Simulation summary

V3TaP2 (I4mm, tetragonal) by r2SCAN → density of states within about 0.2 eV of the Fermi level 0.676 states/eV per atom
AuLiBa2As2 (P-6m2, hexagonal) by LDA → density of states within about 0.2 eV of the Fermi level 0.028 states/eV per atom
SnAuSb2 (Cmmm, orthorhombic) by r2SCAN → density of states within about 0.2 eV of the Fermi level 0.435 states/eV per atom, mean Fermi velocity 9.662 10⁵ m/s
Al2CaSr (Amm2, orthorhombic) by PBEsol → density of states within about 0.2 eV of the Fermi level 0.558 states/eV per atom, mean Fermi velocity 4.908 10⁵ m/s, shear modulus (Hill average) 21.45 GPa, Young's modulus (Hill average) 52.41 GPa, Drude plasma energy (mean over directions) 3.942 eV, resistivity times mean free path, ρλ (mean over directions) 19.09 10⁻¹⁶ Ω m²
ScCeSi (I4/mmm, tetragonal) by r2SCAN (remark: doubtful: the cell isn't fully relaxed) → density of states within about 0.2 eV of the Fermi level 1.393 states/eV per atom, spin polarisation near the Fermi level 80.20 %, largest spin moment on one atom 1.153 μB; vs experimental value: ScCeSi (P-1): ordered moment 1.51 μB (for Ce, 1.5 K, neutron powder diffraction)
CuNiCoTa (Pmmm, orthorhombic), fixed TaRuNiCu cell by r²SCAN+rVV10 → density of states within about 0.2 eV of the Fermi level 1.225 states/eV per atom, mean Fermi velocity 1.930 10⁵ m/s, largest spin moment on one atom 0.000 μB
ZnAgAu2 (R-3m, rhombohedral) by r²SCAN+D3(BJ) → density of states within about 0.2 eV of the Fermi level 0.270 states/eV per atom, mean Fermi velocity 11.35 10⁵ m/s, Drude plasma energy (mean over directions) 8.244 eV, Drude plasma energy (in the basal plane) 7.959 eV, Drude plasma energy (along c) 8.786 eV, resistivity times mean free path, ρλ (mean over directions) 9.771 10⁻¹⁶ Ω m²
Al2Co7 (P-3m1, trigonal) by HSE06 → density of states within about 0.2 eV of the Fermi level 0.295 states/eV per atom, spin polarisation near the Fermi level -22.87 %, largest spin moment on one atom 2.318 μB
RhIr (P-6m2, hexagonal) by r2SCAN → density of states within about 0.2 eV of the Fermi level 1.384 states/eV per atom, mean Fermi velocity 4.381 10⁵ m/s, Drude plasma energy (mean over directions) 8.279 eV, Drude plasma energy (in the basal plane) 7.969 eV, Drude plasma energy (along c) 8.865 eV, resistivity times mean free path, ρλ (mean over directions) 4.063 10⁻¹⁶ Ω m²
hcp strontium (P6_3/mmc, hexagonal) by HSE06 → density of states within about 0.2 eV of the Fermi level 1.020 states/eV per atom, mean Fermi velocity 4.204 10⁵ m/s
Pb2Cu2ScCa (P-3m1, trigonal) by HISS → density of states within about 0.2 eV of the Fermi level 0.336 states/eV per atom
antiperovskite InMn3N (Pm-3m, cubic) by PBEsol → density of states within about 0.2 eV of the Fermi level 0.789 states/eV per atom, spin polarisation near the Fermi level -30.48 %, largest spin moment on one atom 1.018 μB
RhCaP (I4_1md, tetragonal) by r²SCAN+rVV10 → density of states within about 0.2 eV of the Fermi level 0.432 states/eV per atom
BaNaRb2F6 (Fm-3m, cubic) by HSE06 (remark: doubtful: the average over energy may be far from the value at the Fermi level itself, and can even change the other way) → density of states within about 0.2 eV of the Fermi level 1.156 states/eV per atom
TaRuCoZn (F-43m) by LDA → density of states within about 0.2 eV of the Fermi level 0.164 states/eV per atom, mean Fermi velocity 3.797 10⁵ m/s
CaAl2Cu4 (I4/mmm), on the lattice of CaMg2Cu4 by PBEsol → density of states within about 0.2 eV of the Fermi level 0.342 states/eV per atom
VGeSb (I4mm, tetragonal) by SCAN → density of states within about 0.2 eV of the Fermi level 0.494 states/eV per atom, mean Fermi velocity 3.254 10⁵ m/s
CuAg2W (I4/mmm, tetragonal), fixed WRh2Cu cell by vdW-DF2 → density of states within about 0.2 eV of the Fermi level 0.739 states/eV per atom, mean Fermi velocity 2.852 10⁵ m/s
orthorhombic ruthenium diboride by PBEsol → density of states within about 0.2 eV of the Fermi level 0.216 states/eV per atom, Drude plasma energy (mean over directions) 3.589 eV, resistivity times mean free path, ρλ (mean over directions) 19.14 10⁻¹⁶ Ω m²
PtSnTe3S (P3m1), +1% uniaxial strain along [11-20], other dimensions held by SCAN+rVV10 → density of states within about 0.2 eV of the Fermi level 0.426 states/eV per atom, energy relative to the unstrained cell 0.938 meV/atom, uniaxial stress, positive in tension 1.142 GPa
Nb4Ru2Mo3 (P-3m1) by LDA → density of states within about 0.2 eV of the Fermi level 0.663 states/eV per atom
PdY (Cmcm, orthorhombic) by r2SCAN → density of states within about 0.2 eV of the Fermi level 0.645 states/eV per atom, mean Fermi velocity 4.812 10⁵ m/s
InPd2Au (I4/mmm, tetragonal) by r2SCAN → density of states within about 0.2 eV of the Fermi level 0.254 states/eV per atom, Drude plasma energy (mean over directions) 6.725 eV, Drude plasma energy (in the basal plane) 5.809 eV, Drude plasma energy (along c) 8.258 eV, resistivity times mean free path, ρλ (mean over directions) 11.88 10⁻¹⁶ Ω m², resistivity times mean free path, ρλ (in the basal plane) 15.40 10⁻¹⁶ Ω m²
MoNb3 (Immm, orthorhombic) by OFR2 → density of states within about 0.2 eV of the Fermi level 0.984 states/eV per atom, mean Fermi velocity 4.714 10⁵ m/s
Al3CuLu2 (P3m1, trigonal) by rev-vdW-DF2 → density of states within about 0.2 eV of the Fermi level 0.478 states/eV per atom
Sn2InPtBa (Imm2, orthorhombic), +0.8% equibiaxial strain in (001) by HSE06 → density of states within about 0.2 eV of the Fermi level 0.346 states/eV per atom, energy relative to the unstrained cell 0.855 meV/atom, mean in-plane stress, positive in tension 0.651 GPa
NbHfSi2C4 (P3m1, trigonal), under biaxial strain of -2.25% in the (0001) plane, other dimensions fixed by r2SCAN → density of states within about 0.2 eV of the Fermi level 0.368 states/eV per atom, energy relative to the unstrained cell 18.05 meV/atom, mean in-plane stress, positive in tension -10.63 GPa
ScNiZn4 (P-6m2) by HSE06 → density of states within about 0.2 eV of the Fermi level 0.341 states/eV per atom
Zr4N3 (R-3m), on the lattice of Ti4N3 by rev-vdW-DF2 → density of states within about 0.2 eV of the Fermi level 0.452 states/eV per atom
Ru2LaSi2N (I4/mmm, tetragonal), +3% strain along [110], no Poisson relaxation by optB88-vdW → density of states within about 0.2 eV of the Fermi level 0.256 states/eV per atom, energy relative to the unstrained cell 11.00 meV/atom, uniaxial stress, positive in tension 7.053 GPa
GaSb3STe5 (R3m, rhombohedral) by rVV10 → density of states within about 0.2 eV of the Fermi level 0.162 states/eV per atom
Sn3AuBa (I4mm, tetragonal) by optB86b-vdW → density of states within about 0.2 eV of the Fermi level 0.292 states/eV per atom